- Sn2S3Se [Pm]: rVV10 (remark: without LO-TO splitting) ω_max(Γ) 298 cm-1
- CaAg5Mg [I-4m2]: DFT (PBEsol) (remark: without LO-TO splitting) ω_max(Γ) 291 cm-1
- monoclinic CsGaTe2 [C2/c, no. 15], same cell size and shape as CsGaSe2: DFT (r2SCAN) (remark: without LO-TO splitting) ω_max(Γ) 247 cm-1
- orthorhombic N [C222_1, no. 20], under 3 GPa pressure: DFT (LDA) (remark: without LO-TO splitting) ω_max(Γ) 2325 cm-1; vs measured: N2 (Pa-3) at ambient pressure: highest zone-centre phonon 2328 cm⁻¹ (Raman)